First-principles data

Crystal & Symmetry & Case & Functional & Remark & Result & lab value \\
\hline
dinickel phosphide (Ni2P) & Fm-3m, no. 225 & - & GGA-PBEsol & - & density 7.061 g/cm³; mean distance to the nearest neighbour 2.246 Å; lattice constant a 5.187 Å; mean distance from the Ni site to its 4 nearest neighbours 2.246 Å & Ni2P (hexagonal, P-62m): density = 7.33 g/cm³ \\
Gd2Pt2Cd & P4/mbm, no. 127 & - & PBE+U & - & volume 23.0 Å³/atom & - \\
strontium titanate (SrTiO3) & R3m, no. 160 & - & GGA-PBEsol & - & volume 11.8 Å³/atom & SrTiO3 (Pm-3m): volume = 11.91 Å³/atom (diffraction) \\
C14 ScFe2 & P63/mmc & - & GGA-PBE & - & volume 14.0 Å³/atom & ScFe2 (Fd-3m): volume = 14.53 Å³/atom (diffraction) \\
MoFeCo3Cu3 & P-4m2, no. 115 & - & MACE-MPA-0 (machine-learned potential) & - & elastic constant C44 107.8 GPa & - \\
ZrNbN2 & P3m1, no. 156 & - & GGA-PBE & doubtful: it includes the strain energy of another functional's geometry & energy of formation -1.03 eV/atom & - \\
Hg6PSb & P-6m2, no. 187 & - & PET-MAD-S 1.6 (machine-learned potential) & doubtful: it includes the strain energy of another functional's geometry & energy of formation 0.35 eV/atom & - \\
AlSi2NbO8 & I-4m2, no. 119 & - & GGA-PBE & - & density 4.231 g/cm³; mean distance to the nearest neighbour 1.694 Å; lattice constant a 6.295 Å; lattice constant c 6.021 Å; mean distance from the Al site to its 8 nearest neighbours 2.125 Å & - \\
lead titanate (PbTiO3) & R3m, no. 160 & - & r²SCAN & - & energy of formation -2.60 eV/atom & PbTiO3 (macedonite, P4mm): formation enthalpy = -1198.7 kJ/mol (298.15 K) \\
In3GaPAs3 & Pmm2, no. 25 & biaxial ε∥ = -1%, (001) plane & r²SCAN & - & calculated smallest direct gap 0.468 eV & - \\
PbSi5N8 & R-3m & - & r²SCAN & - & lowest optical phonon at the zone centre (negative if imaginary) 127.5 cm⁻¹; mean electronic relative permittivity 5.756; long-wavelength refractive index (mean over directions) 2.399 & - \\
Zn6S3Se2Te & P3m1 & - & Stillinger-Weber (force field) & - & bulk modulus 94 GPa & - \\
ZrWO5 & Pm & +1% biaxial strain in the (001) plane & PBE0@PBE & - & calculated band gap 3.03 eV & - \\
Hg2STe & P3m1 & -1% biaxial strain in the (0001) plane & PET-MAD-S 1.6 (machine-learned potential) & - & volume 30.3 Å³/atom & - \\
zirconium titanate (ZrTiO4) & P4/nbm, no. 125 & - & MACE-MPA-0+D3(BJ) (machine-learned potential) & - & volume 10.7 Å³/atom & - \\
HfTa2C3 & P-3m1, no. 164 & - & WC & - & calculated band gap 0.00 eV & - \\